Computed values

ordered Al₀.₈Ga₀.₂N (Immm) by r²SCAN+D4 -> volume 8.4 Å³/atom
WSSe (R3m), (0001)-plane biaxial strain: +1.5% by LDA -> volume 18.5 Å³/atom
Li₂TlAsTe₄ (I4̄2m) by r²SCAN -> volume 31.6 Å³/atom
calcium indate (Cmcm), (100)-plane biaxial strain: +1% by r²SCANh -> volume 12.7 Å³/atom
InAl₃As₃N (Pm) by r²SCAN -> volume 20.2 Å³/atom
Rb2LiAlF6 (P-3m1) by r²SCAN -> volume 14.6 Å³/atom
K₄TlF₅ (I4) by WC -> volume 19.2 Å³/atom
L12 tantalum trialuminide by SCAN+rVV10 -> volume 15.5 Å³/atom; vs observed: TaAl3 (I4/mmm): volume 15.75 Å³/atom (293 K, diffraction)
cadmium hafnate (R3c) by LDA -> volume 12.3 Å³/atom
GeSi2 (I-4m2) by PET-OMAD-S (machine-learned potential) -> volume 20.8 Å³/atom
silver selenide (Cmcm) by HSE06 -> volume 24.5 Å³/atom; vs observed: Ag2Se (P212121): volume 19.86 Å³/atom (290 K, diffraction)
Cu₂ZnSiSSe₃ (Cm) by HSE06 -> volume 20.6 Å³/atom
cubic trivanadium silicide, -1% uniaxial strain parallel to [110] by PBEsol -> volume 12.5 Å³/atom; vs observed: unstrained V3Si (Pm-3n): volume 13.24 Å³/atom (diffraction)
C₂HgN₂ (I4̄2d), at p = 0.5 GPa by optPBE-vdW -> volume 20.4 Å³/atom; vs observed: C2HgN2 (I-42d) at ambient pressure: volume 20.90 Å³/atom (diffraction)
NaSrZnBi (F-43m) by PBEsol -> volume 28.6 Å³/atom
CdScS₂ (R3̄m) by PBEsol -> volume 19.3 Å³/atom
In₄B₂As₃Sb₃ (P3m1) by r²SCAN -> volume 26.7 Å³/atom
Ta₂Se (P4/nmm), -1.6% uniaxial strain parallel to [110] by rVV10 -> volume 19.6 Å³/atom; vs observed: unstrained Ta2Se (P4/nmm): volume 18.67 Å³/atom (diffraction)
Ti₂N₂O (Cmc2₁) by GAM -> volume 16.7 Å³/atom
La3FeSb (P4mm) by HISS -> volume 29.1 Å³/atom
Be3CdSe2Te2 (Fmm2) by r²SCAN+D3(BJ)-ATM -> volume 22.2 Å³/atom
GeSn₄C (Cm), at p = 3 GPa by PBEsol -> volume 24.3 Å³/atom
ThCr2Si2-type LaCo₂P₂, at p = 6 GPa by AM05 (remark: doubtful: it relaxed to a cell whose proportions differ from the given one's by over 8%) -> volume 14.2 Å³/atom
ordered MgSnP₁.₅As₀.₅ (C2), (001)-plane biaxial strain: +1.5% by HSE06 -> volume 26.0 Å³/atom
LaYSe₄ (C2/m) by MS1 -> volume 28.8 Å³/atom
ordered GeAs₀.₅P₀.₅ (I4₁md) by LDA -> volume 18.3 Å³/atom
Ag₈CuNi (Cmmm), (001)-plane biaxial strain: +3% by PBEsol -> volume 15.7 Å³/atom
ZrTi2N3 (P4/nmm) by mBEEF -> volume 10.4 Å³/atom
CsCaTlF4 (I4mm) by PBEsol -> volume 20.0 Å³/atom
Nb3RuCN2 (Immm) by PBEsol -> volume 11.5 Å³/atom
ordered SbSeBr₀.₇₅Cl₀.₂₅ (P3m1) by r²SCAN+D3(BJ) -> volume 29.5 Å³/atom
Ga₂Ge₂O₇ (C2/m) by LDA -> volume 11.0 Å³/atom